LDA predicts that TiNb4 (C2/m) (+0.8% uniaxial strain along [100]) has a calculated energy gap of 0.0 eV. HSE06 predicts that stannite Ag$_{2}$Se$_{4}$SiZn has a calculated energy gap of 1.4 eV. RPA@r2SCAN gives tetragonal Ir$_{2}$PdPt (#123) a ΔH$_{f}$ of 0.1 eV atom⁻¹. PBEsol gives monoclinic Al$_{8}$IrNiPt$_{4}$ (#10) a ΔH$_{f}$ of -0.9 eV atom⁻¹. r2SCAN gives MgZn4Se4Te (Imm2) a cell volume per atom of 25 Å^3/atom. PET-MAD-S 1.6 (machine-learned potential) gives C49 zirconium disilicide (+1% (010) biaxial strain) a cell volume per atom of 17 Å^3/atom. As measured, unstrained ZrSi2 (Cmcm) has a volume of 16.71 Å³/atom (diffraction). GW (G0W0@r2SCAN) gives triclinic Bi$_{2}$Sb$_{4}$Se$_{9}$ (#2) a calculated energy gap of 0.3 eV. mBEEF gives K2CdTiO4 (I-4) an effective mass of electrons of 0.73 m_0.